compound & symmetry & system & functional & remark & result & measured \\
\hline
Cu2NiTi & - & slab cut parallel to the (010) plane, with a thickness of about 8 Å, orientation given in the ordered crystal's own axes & DFT-HSE06 & - & density of states within about 0.2 eV of the Fermi energy 0.457 states/eV per atom & - \\
Al4W & Cm & In dopant on a W site (In(W)) (11-fold site), on 1 of 9 sublattice sites & DFT-r2SCAN & - & density of states within about 0.4 eV of the Fermi energy 0.248 states/eV per atom & - \\
GaIn2As2Sb & Pm & Hf dopant on an In site (Hf(In)) (site 1 of 4), dopant: Hf, 12.5% & DFT-HSE06 & - & computed largest spacing between adjacent energy levels near the Fermi level 0.499 eV; computed highest occupied to lowest unoccupied eigenvalue gap 0.000 eV & - \\
Pt5Fe & C2/m & Co dopant on a Pt site (Co(Pt)) (site 2 of 3), on 1 of 40 sublattice sites & MACE-MPA-0 (machine-learned potential) & - & substitution energy 0.1 eV & - \\
YK2SbS4 & P2/m & neutral Cu interstitial (Cu(i)), supercell size: 32 atoms, reference: pure elements & DFT-r2SCAN & - & E_form 1.4 eV & - \\
ordered Mg1.5Zn0.5SnO3 & Pm & neutral O vacancy (V(O)) (next to 4 Mg), simulation box of 24 atoms & r²SCAN+D3(BJ) & - & mean outward relaxation of the nearest neighbours around the defect 0.065 angstrom; largest atomic shift in the host crystal 0.160 angstrom & - \\
RuTaTi4 & C2/m & - & DFT-PBEsol & - & density of states within about 0.4 eV of the Fermi energy 1.197 states/eV per atom & - \\
Sr3SSe2 & P-3m1 & (11-20) surface, 10.8 Å thin film & DFT-r2SCAN & - & E_surf 0.9 J m⁻² & - \\
SrAgBi & P4/nmm & (001) surface, 22.5 Å film & PET-OMAD-S (machine-learned potential) & - & E_surf 0.2 J m⁻² & - \\
Ga2Ni12WTa & I4/mmm & - & SevenNet-0 (machine-learned potential) & - & polycrystalline transverse sound velocity 2.426 km s⁻¹; θ_D from the mean sound velocity 357.6 K & - \\
InGa2As2Sb & Imm2 & (100) surface, 4.2 Å film & DFT-PBEsol & - & electron affinity χ 3.8 eV & - \\
Cs2WBr6 (cesium hexabromotungstate(IV)) & Fm-3m & - & mBEEF & doubtful: it includes the strain energy of another functional's geometry & ΔH_f -1.2 eV/atom & formation enthalpy = -1132 kJ/mol (single crystal, 298 K) \\
SrWO4 (strontium tungstate) & - & slab cut parallel to the (010) plane, thickness t ≈ 12 Å (ordered-cell indices), Se substitution at the outermost O sites & DFT-HSE06 & - & electron affinity χ 4.1 eV & - \\
ordered Hf0.75Zr0.25S1.75Se0.25 & Pm & Nb dopant on a Hf site (Nb(Hf)) (site 2 of 3), on 1 of 6 sublattice sites & r²SCAN+rVV10 & - & computed highest occupied to lowest unoccupied eigenvalue gap 0.000 eV & - \\
In5TlS6 & P21/m & - & DFT-HSE06 & - & computed largest spacing between adjacent energy levels near the Fermi level 1.823 eV; computed highest occupied to lowest unoccupied eigenvalue gap 1.823 eV & - \\
Sn3Ti2S4Se6 & Cm & 2D sheet, 2 layers thick & r²SCAN+D3(BJ) & doubtful & electron affinity χ 5.6 eV & - \\
Zn3AuPt2Y3 & - & slab cut parallel to the (10-10) plane, t ≈ 13 Å, outermost Y atoms replaced with La & DFT-HSE06 & - & computed bandgap energy 0.0 eV & - \\
Ga2Ir & P-62m & - & DFT-PBEsol & - & volume 15 A^3/atom & Ga2Ir (Cmcm): volume = 15.32 Å³/atom (diffraction) \\
Al2Co2Ti & R3m & - & DFT-HSE06 & - & density of states within about 0.2 eV of the Fermi energy 0.313 states/eV per atom; spin polarization ratio near the Fermi energy -24.84 %; highest spin moment of any atom 1.810 μ_B & - \\
CoFeMn2 & - & slab cut parallel to the (11-20) plane, t ≈ 7 Å, outermost Mn atoms replaced with Cr & DFT-PBEsol & doubtful & mean distance to the closest neighbouring atom 2.346 angstrom; height difference Δz between the highest and lowest atoms 6.245 angstrom; substituent–host nearest-neighbor distance in the film 2.251 angstrom & - \\
GaAl6P3As4 & P-1 & neutral Al vacancy (next to 3 As and 3 P), 28-atom cell & DFT-PBEsol & - & density of states within about 0.4 eV of the Fermi energy 0.416 states/eV per atom & - \\
Al5RuCuCo2Pt & Cm & - & DFT-r2SCAN & - & computed bandgap energy 0.0 eV & - \\
Ta2W & P-3m1 & (10-10) surface, 7.9 Å film & DFT-HSE06 & - & WF 3.9 eV & - \\
Ba2O & P4/nmm & - & PET-MAD-S 1.6 (machine-learned potential) & - & volume 42 A^3/atom & - \\